First-principles data

D022 NbAl3 (I4/mmm) | DFT-PBEsol | elastic constant C33: 284.7 GPa | elastic constant C44: 110.0 GPa | ν_VRH: 0.176 | isotropic aggregate VP: 7.812 km/s | S-wave velocity of the polycrystalline material: 4.899 km/s | Debye temperature from elastic constants: 642.0 K
rhombohedral tetraaluminium tricarbide (R-3m), at 8 GPa | DFT-PBEsol | elastic constant C33: 423.1 GPa | elastic constant C44: 109.3 GPa | ν_VRH: 0.243 | isotropic aggregate VP: 10.73 km/s | S-wave velocity of the polycrystalline material: 6.252 km/s | Debye temperature from elastic constants: 929.0 K
hcp elemental magnesium | DFT-PBEsol | elastic constant C33: 69.80 GPa | elastic constant C44: 19.03 GPa | directionally averaged bare plasma frequency: 7.739 eV | in-plane Drude plasma frequency: 7.571 eV | Drude ħω_p (c-axis component): 8.064 eV | mean ρ0 × λ over crystal directions: 9.478 10⁻¹⁶ Ω m²; vs experiment: C33 = 61.7 GPa (experimental value quoted from the AIP Handbook), C44 = 16.4 GPa (hcp, single crystal, 300 K)
AlBNAs (R3m) | DFT-PBEsol | elastic constant C33: 349.3 GPa | elastic constant C44: 70.61 GPa | ν_VRH: 0.224 | isotropic aggregate VP: 8.270 km/s | S-wave velocity of the polycrystalline material: 4.929 km/s | Debye temperature from elastic constants: 702.2 K
silver hydrogen difluoride (R-3m) | DFT-PBE | elastic constant C33: 57.37 GPa | elastic constant C44: 4.03 GPa | ν_VRH: 0.435 | isotropic aggregate VP: 3.270 km/s | S-wave velocity of the polycrystalline material: 1.107 km/s | Debye temperature from elastic constants: 152.1 K
HfTi3C4 (P4/mmm) | DFT (r2SCAN) | elastic constant C33: 527.2 GPa | elastic constant C44: 184.1 GPa | ν_VRH: 0.199 | isotropic aggregate VP: 8.429 km/s | S-wave velocity of the polycrystalline material: 5.167 km/s | Debye temperature from elastic constants: 768.3 K
Zn2SSe (P-4m2), +3% biaxial strain in the (001) plane | DFT-PBEsol | elastic constant C33: 80.47 GPa | elastic constant C44: 43.12 GPa | E_strain: 8.582 meV/atom | average in-plane stress (tensile positive): 2.327 GPa | ν_VRH: 0.296 | isotropic aggregate VP: 4.726 km/s
ScIrSi3 (I4mm) | DFT (r2SCAN) | elastic constant C33: 268.5 GPa | elastic constant C44: 43.59 GPa | directionally averaged bare plasma frequency: 4.079 eV | in-plane Drude plasma frequency: 4.166 eV | Drude ħω_p (c-axis component): 3.899 eV | mean ρ0 × λ over crystal directions: 19.59 10⁻¹⁶ Ω m²